Computed values

| formula | space group | system | theory | remark | result | experiment |
|---|---|---|---|---|---|---|
| pyrope (Al2Mg3Si3O12) | - | - | r2SCAN+D3 | - | highest Γ-point phonon frequency including LO-TO splitting 1077 1/cm | - |
| spinel zinc cobaltite | - | - | DFT-PBEsol | the highest polar mode's | TO phonon frequency at Γ 637 1/cm | - |
| chalcopyrite cadmium tin diarsenide | - | - | DFT-r2SCAN | - | isotropic shear modulus 25.8 GPa; isotropic Young's modulus 66.9 GPa; isotropic Poisson's ratio 0.297; elastic constant C11 77.8 GPa; elastic constant C12 43.5 GPa; elastic constant C13 44.3 GPa | Young's modulus = 75.3 GPa |
| B2 AuY | - | - | r2SCANh | - | E_f -0.91 eV/atom | - |
| MnAl2O4 spinel | Fd-3m | - | MS2 | - | elastic constant C33 273 GPa; elastic constant C44 96.0 GPa; elastic constant C66 96.0 GPa | C44 = 124.9 GPa (single crystal, Brillouin scattering) |
| greenockite (cadmium monosulfide) | - | structure relaxed with r2SCAN+rVV10 | DFT-r2SCAN | of the electrons alone, at long wavelengths | refractive index n 2.32; n_max − n_min 0.0143 | refractive index = 2.32, size of the birefringence = 0.018 (single crystal, at 650 nm) |
| monoclinic copper germanium sulphide | - | - | RPBE | - | lattice parameter a 6.572 angstrom; cell parameter along the b axis 11.461 angstrom; c 6.615 angstrom; angle between the a and c axes 109.15 ° | a = 5.3 Å (on the paper's own axes) |
| Pb2O3 (dilead trioxide) | No. 14 | - | optB86b-vdW | - | lattice parameter a 7.611 angstrom; cell parameter along the b axis 5.713 angstrom; c 7.858 angstrom; angle between the a and c axes 112.93 ° | - |
| B2 ruthenium monoaluminide | No. 221 | - | r2SCAN+D3 | - | compression modulus 230 GPa | bulk modulus = 208 GPa (polycrystal, experimental column of Table 8) |
| zinc-blende aluminium arsenide | - | - | r2SCAN0 | - | highest Γ-point phonon frequency including LO-TO splitting 412 1/cm; zone-center LO phonon frequency 412 1/cm | zone-centre LO phonon = 403.7 cm⁻¹ (zincblende, 300 K) |
| BeSO4 (anhydrous beryllium sulfate) | No. 82 | - | r2SCAN+D4 | - | calculated smallest valence-to-conduction band separation at the same k-point 8.21 eV | - |
| mercury thioindate thiospinel | - | - | DFT-PBEsol | - | E_f -0.51 eV/atom | - |